First-principles data

According to DFT-LDA, stibnite-type Bi₂S₃ (+3% biaxial strain in the (100) plane, other dimensions held) has a calculated energy band gap of 1.2 eV. When Bi2S3 (Pnma) is measured, the optical gap is 1.26 eV (at room temperature, by diffuse reflectance, on a powder).
At the DFT (r2SCAN) level, lead gallium tantalum oxide (Pb₄GaTaO₈) (#65) shows a calculated energy band gap of 2.1 eV.
At the hybrid DFT (HSE06) level, AgCuHgZrS₄ (#82) shows a calculated energy band gap of 1.6 eV.
According to B1WC, radium strontium telluride (Ra₄SrTe₅) (#166) has a calculated energy band gap of 2.6 eV.
At the hybrid DFT (HSE06) level, HfMoS2Te2 (P-6m2) shows a calculated energy band gap of 0.0 eV.
According to HISS, Cu₃CS₄ (#121) has a calculated energy band gap of 0.0 eV.
At the r²SCAN+rVV10 level, TiW₃S₆Se₂ (#166) shows a calculated energy band gap of 0.0 eV.
According to vdW-DF-cx, C4Cl3CoO4Si (R3) (-1.5% uniaxial strain along [11-20]) has a calculated energy band gap of 3.8 eV.
At the MVS level, lead oxide (PbO₂) (#141) shows a calculated energy band gap of 0.6 eV. Experiment gives PbO2 (β, P42/mnm) an optical gap of 1.7 eV.
At the DFT (r2SCAN) level, ruthenium tungsten molybdenum oxide (RuWMoO₈) (#8) (+0.75% biaxial strain in the (100) plane) shows a calculated energy band gap of 0.0 eV.
According to hybrid DFT (HSE06), Ni₂Cu₂InSn intermetallic (#187) has a calculated energy band gap of 0.0 eV.
At the HSE06@PBE level, Cd₆S₂Se₃Te (#6) (+0.8% uniaxial strain along [001]) shows a calculated energy band gap of 1.0 eV.
At the HSEsol level, Al₃Sb₂As (#63) (+2.4% uniaxial strain along [001]) shows a calculated energy band gap of 0.0 eV.
According to hybrid DFT (HSE06), Cd₂ZnSSe₂ (#36) has a calculated energy band gap of 2.0 eV.
According to hybrid DFT (HSE06), La₂AgP₂O (#12) has a calculated energy band gap of 0.6 eV.
At the hybrid DFT (HSE06) level, MgCdSSe (#160) shows a calculated energy band gap of 2.2 eV.
According to hybrid DFT (HSE06), lutetium oxide (Lu₃O₈) (#189) (on the lattice of U3O8) has a calculated energy band gap of 0.0 eV.
At the DFT (r2SCAN) level, In₄Al₃P₅As₂ (#160) shows a calculated energy band gap of 1.4 eV.
According to AM05, InAlPSb (#11) has a calculated energy band gap of 0.0 eV.
At the MN15-L level, tantalum oxide (Ta₂O₅) (#12) shows a calculated energy band gap of 4.0 eV. Experiment gives Ta2O5 (phase not stated) a band gap of 4.0 eV.
At the DFT (r2SCAN) level, LaRu2Si (Cmcm) (at 16 GPa) shows a calculated energy band gap of 0.0 eV.
At the hybrid DFT (HSE06) level, RaCr₂Bi₂ intermetallic (#139) (+2% biaxial strain in the (110) plane) shows a calculated energy band gap of 0.0 eV.
According to DFT (r2SCAN), nickel germanide (Ni₂Ge) (#189) (-1% biaxial strain in the (0001) plane) has a calculated energy band gap of 0.0 eV.
At the N12-SX level, silver sodium vanadium selenide (AgNa₂VSe₄) (#121) shows a calculated energy band gap of 1.4 eV.